Simulation summary

Sn₄Ge₄SeTe₇ in No. 8, -0.75% biaxial strain parallel to (100) by r2SCAN => lattice constant a 30.40 Å, lattice constant b 4.275 Å, lattice constant c 7.448 Å, density 5.980 g/cm³, mean distance to the nearest neighbour 2.827 Å, shortest distance from Se to its first shell of neighbours 2.573 Å
HfGe2 in Cmcm, +1% biaxial strain in the (001) plane by r2SCAN => lattice constant a 3.823 Å, lattice constant b 15.14 Å, lattice constant c 3.722 Å, density 9.980 g/cm³, mean distance to the nearest neighbour 2.672 Å, shortest distance from Ge to its first shell of neighbours 2.585 Å [experimental value: HfGe2 (Cmcm): a = 3.793 Å (polycrystal, powder X-ray diffraction, on the paper's own axes)]